Computed values

PET-OMAD-S (machine-learned potential) gives intermetallic MoPt [Pmma] (remark: without LO-TO splitting) a highest Γ-point phonon frequency of 221 cm⁻¹.
When unstrained BaSrMo2O8 (alloy, I41/a) is measured, the highest zone-centre phonon is 892 cm⁻¹ (FT-Raman). PET-OMAD-S (machine-learned potential) predicts that BaSrMo2O8 [Pm] (+1.6% biaxial strain in the (100) plane) (remark: without LO-TO splitting) has a highest Γ-point phonon frequency of 898 cm⁻¹.
MACE-MPA-0 (machine-learned potential) gives barium molybdenum copper nitride (Ba$_2$MoCuN) [P4/mmm] (remark: without LO-TO splitting) a highest Γ-point phonon frequency of 466 cm⁻¹.
GGA-PBEsol gives monoclinic Cu$_2$SiS$_3$ (+1.8% [010]/[100] shear strain) (remark: without LO-TO splitting) a highest Γ-point phonon frequency of 542 cm⁻¹.
r²SCAN predicts that PbZn$_4$Se$_3$Te$_2$ [R3m] (lattice parameters set to CdZn$_4$Se$_3$Te$_2$ values) (remark: without LO-TO splitting) has a highest Γ-point phonon frequency of 237 cm⁻¹.
HSE predicts that intermetallic Rh$_4$NiPtAl$_6$ [I4/mmm] (remark: without LO-TO splitting) has a highest Γ-point phonon frequency of 376 cm⁻¹.
PBEsol+SOC gives hcp Ir [P63/mmc] (remark: without LO-TO splitting) a highest Γ-point phonon frequency of 203 cm⁻¹.
GGA-PBEsol gives BaMgH$_2$O$_2$At$_2$ [Cm] (remark: without LO-TO splitting) a highest Γ-point phonon frequency of 3536 cm⁻¹.
GGA-PBEsol gives intermetallic AgAuSn$_4$ [P4/mmm] (remark: without LO-TO splitting) a highest Γ-point phonon frequency of 139 cm⁻¹.
rev-vdW-DF2 predicts that calcium bismuth antimonide (Ca$_2$BiSb$_2$) [Immm] (remark: without LO-TO splitting) has a highest Γ-point phonon frequency of 180 cm⁻¹.
HSE predicts that intermetallic HfTi$_2$Zn [P4/mmm] (remark: without LO-TO splitting) has a highest Γ-point phonon frequency of 227 cm⁻¹.
PET-OMat-S (machine-learned potential) predicts that InSiCN [P3m1] (remark: without LO-TO splitting) has a highest Γ-point phonon frequency of 796 cm⁻¹.
GGA-PBEsol predicts that intermetallic Ag$_2$In [Cmcm] (remark: doubtful: the k-mesh, or the interpolation on it, may be too coarse; without LO-TO splitting) has a highest Γ-point phonon frequency of 167 cm⁻¹.
r²SCAN gives BaTa$_2$As$_2$O$_{11}$ [R$\bar{3}$m] ((11$\bar{2}$0)-plane biaxial strain: +1.2%) (remark: without LO-TO splitting) a highest Γ-point phonon frequency of 1057 cm⁻¹.
GGA-PBEsol predicts that Y$_4$P$_3$Se [I4/mmm] (remark: without LO-TO splitting) has a highest Γ-point phonon frequency of 317 cm⁻¹.
HSE gives intermetallic W$_2$IrCuAl$_2$ [F222] (remark: without LO-TO splitting) a highest Γ-point phonon frequency of 377 cm⁻¹.
In experiments on MgO (rocksalt, Fm-3m), the highest zone-centre phonon is 396.5 cm⁻¹ (single crystal, 295 K, infrared reflectance). GGA-PBEsol predicts that magnesium monoxide [P4$_2$/mnm] (remark: without LO-TO splitting) has a highest Γ-point phonon frequency of 608 cm⁻¹.
HSE predicts that intermetallic NbRu$_2$Pt [P4/mmm] (+1.12% [100]/[001] shear strain) (remark: without LO-TO splitting) has a highest Γ-point phonon frequency of 223 cm⁻¹.
HSE predicts that beta-molybdenum monoboride [Cmcm] ((010)-plane biaxial strain: +1%) (remark: without LO-TO splitting) has a highest Γ-point phonon frequency of 661 cm⁻¹.
GGA-PBEsol predicts that Sr2ScAgF8 [I4/mmm] (remark: without LO-TO splitting) has a highest Γ-point phonon frequency of 427 cm⁻¹.
DFT-LDA predicts that zinc(II) iodide [P$\bar{3}$m1] (lattice parameters set to ZnAt$_2$ values) (remark: without LO-TO splitting) has a highest Γ-point phonon frequency of 155 cm⁻¹.
DFT-LDA predicts that Au3TaTe4 [P-43m] (remark: without LO-TO splitting) has a highest Γ-point phonon frequency of 193 cm⁻¹.
r2SCAN+D3(BJ) gives cesium potassium hafnium fluoride (CsKHfF$_6$) [P312] (remark: without LO-TO splitting) a highest Γ-point phonon frequency of 583 cm⁻¹.
r²SCAN predicts that SiTe2 [Fd-3m] (remark: without LO-TO splitting) has a highest Γ-point phonon frequency of 319 cm⁻¹.
GGA-PBEsol predicts that ZrZnSn2 [P4/mmm] (remark: without LO-TO splitting) has a highest Γ-point phonon frequency of 186 cm⁻¹.
PET-MAD-S 1.6 (machine-learned potential) predicts that indium gallium nitride (In$_5$GaN$_6$) [C222] (remark: without LO-TO splitting) has a highest Γ-point phonon frequency of 619 cm⁻¹.
r²SCAN gives AgMgBO$_3$ [P$\bar{1}$] (remark: without LO-TO splitting) a highest Γ-point phonon frequency of 1262 cm⁻¹.
r²SCAN predicts that beryllium magnesium zinc telluride (BeMg$_2$Zn$_2$Te$_5$) [R3m] (remark: without LO-TO splitting) has a highest Γ-point phonon frequency of 467 cm⁻¹.
PET-OMat-S+D3(BJ) (machine-learned potential) gives cesium tin antimonide (CsSnSb) [R3m] (remark: without LO-TO splitting) a highest Γ-point phonon frequency of 165 cm⁻¹.
HSE predicts that intermetallic Y$_4$Ga$_2$Al [R$\bar{3}$m] (remark: without LO-TO splitting) has a highest Γ-point phonon frequency of 232 cm⁻¹.
GGA-PBEsol gives LaCuGe$_2$Si [I4mm] (remark: without LO-TO splitting) a highest Γ-point phonon frequency of 332 cm⁻¹.
r²SCAN predicts that CdMgSTe [Pmm2] (remark: without LO-TO splitting) has a highest Γ-point phonon frequency of 316 cm⁻¹.